VPdTe2S2 in P2/m by GGA-PBEsol → E_f -0.4 eV atom⁻¹
NbTi₃Si₂Ge₂ in Pmm2, biaxial ε∥ = -0.8%, (001) plane by PET-MAD-S 1.6 (machine-learned potential) → volume per atom 16 Å³/atom
GeSiCSn in P3m1, at a pressure of 2 GPa by DFT-LDA → calculated band gap 0.0 eV
InGaAl₄N₆ in Cm by PET-MAD-S 1.6 (machine-learned potential) → E_f -1.2 eV atom⁻¹
monoclinic InGaO3 in C2/m, +1.5% biaxial strain in the (010) plane by GGA-PBEsol (remark: doubtful) → mh* (harmonic average over directions) 5.491 m_e
Cr₂SSe in P3m1 by SevenNet-0 (machine-learned potential) (remark: without LO-TO splitting) → maximum zone-center phonon frequency (no LO-TO splitting) 273 1/cm
NiAs-type TiTe in P63/mmc by GGA-PBE → volume per atom 21 Å³/atom [experiment: volume 20.34 Å³/atom (diffraction)]
m-zirconia by PET-OMat-S (machine-learned potential) → B0 193 GPa [experiment: bulk modulus 210 GPa (ZrO2 type, 7-coordinated)]
1T-platinum ditelluride, at a pressure of 1.5 GPa by DFT-LDA → volume per atom 23 Å³/atom [experiment: PtTe2 (P-3m1) at ambient pressure: volume 24.43 Å³/atom (diffraction)]
NiS₂O₅ in C2/c by PBE+U → E_f -1.5 eV atom⁻¹
CdI2-type nickel dioxide, biaxial ε∥ = -0.5%, (0001) plane by DFT-LDA → elastic strain energy 0.666 meV atom⁻¹, direction-averaged in-plane stress σip (positive for tension) -2.446 GPa
zirconium nitride fluoride in F-43m by vdW-DF-C09 → volume per atom 12 Å³/atom